Formula  Space group  Case  Functional  Result  expt.
BaCuScS3  Cmcm  -  DD-r²SCANH with spin-orbit coupling  theoretical band gap 1.96 eV  band gap = 2.06 eV (powder, diffuse reflection spectroscopy)
C15b HfNi5  -  elements: metals  DFT-r2SCAN  energy of the cheapest swap of two unlike atoms 2.01 eV  -
Na15SrO(CN2)7(OH)  Cm  -  r²SCAN+rVV10  magnetic moment 0.00 μB per atom  -
BeMoO4 (beryllium molybdate)  I-4  (100) slab  r²SCAN+rVV10  surface energy 0.44 J/m²  -